Mg2Zn2S3Se (P3m1) by HSE03 → calculated smallest direct gap 2.814 eV
C8H10N2O6 (P1) by M11 → calculated smallest direct gap 9.903 eV
orpiment (As2S3) (P21/c), -3.6% uniaxial strain along [001], other dimensions held by GW (G₀W₀@HSE06) → calculated smallest direct gap 3.164 eV; vs measured: unstrained As2S3 (phase not stated): smallest direct gap 2.8 eV (single crystal, absorption)
CuAgB2Se4 (I-4), +1.5% equibiaxial strain in (001), other strain components zero by HSE06 → calculated smallest direct gap 2.700 eV, energy relative to the unstrained cell 4.674 meV/atom, mean in-plane stress, positive in tension 2.698 GPa
In6WO12 (R-3) by CAM-B3LYP → calculated smallest direct gap 6.832 eV
C12H16CdN2S8 (C2/m) by r2SCAN+D3(BJ) → calculated smallest direct gap 1.589 eV
NaH2I (P21/m) by HSE06+D3(BJ) → calculated smallest direct gap 5.400 eV
MgCdSe2 (Amm2), -0.5% biaxial strain in the (100) plane by PBEsol → calculated smallest direct gap 1.377 eV
BN (F-43m), +1% biaxial strain in the (111) plane by GW (G₀W₀@PBE) → calculated smallest direct gap 10.79 eV; vs measured: BN (hexagonal (layered), P63/mmc): smallest direct gap 6.42 eV (film, 300 K, photocurrent excitation spectroscopy)
Mg2ZrHfN4 (P2/m) by r2SCAN → calculated smallest direct gap 1.518 eV
C7H5F2NO (P21), at 2 GPa by HSE06+D3(BJ) → calculated smallest direct gap 4.839 eV
CdBi2O6 (C2), in the ZnBi2O6 lattice by r2SCAN (remark: doubtful: the gap is so narrow that the bands may be crossed or inverted) → calculated smallest direct gap 0.338 eV